Calculated properties

## CaCd2ZnS4 in R3m
r2SCAN results
average volume per atom: 25.1 Å^3/atom

## HfPtPdCu intermetallic in I-4m2, under biaxial strain of +2.4% in the (001) plane
r2SCAN results
average volume per atom: 15.7 Å^3/atom

## magnesium arsenide (MgAs2) in I4_122
r²SCAN+rVV10 results
average volume per atom: 23.9 Å^3/atom

## MgCuAl intermetallic in Imma
GAM results
average volume per atom: 15.8 Å^3/atom

## O6SSrW in P3
r2SCAN results
average volume per atom: 14.4 Å^3/atom

## Al2In2NP3 in Pmm2, -3% [010] uniaxial strain
PBEsol results
average volume per atom: 19.5 Å^3/atom

## calcite calcium carbonate, at 4 gigapascals
MS0 results
average volume per atom: 11.9 Å^3/atom
experimental value: CaCO3 (R-3c) at ambient pressure: volume 12.25 Å³/atom (297 K, diffraction)

## Mg3Pt6CoNi2 intermetallic in C2/m
HSE06 results
average volume per atom: 14.5 Å^3/atom

## Co2PtPd intermetallic in P4/mmm
PBEsol results
average volume per atom: 12.8 Å^3/atom

## LaPt5 in Cmmm
r2SCAN results
average volume per atom: 18.7 Å^3/atom
experimental value: LaPt5 (P6/mmm): volume 18.42 Å³/atom (diffraction)

## Cu3CdZn2O6 in P3m1
SevenNet-l3i5 (machine-learned potential) results
average volume per atom: 12.8 Å^3/atom

## IrPt2Al3 in Cmmm
r2SCAN results
average volume per atom: 14.1 Å^3/atom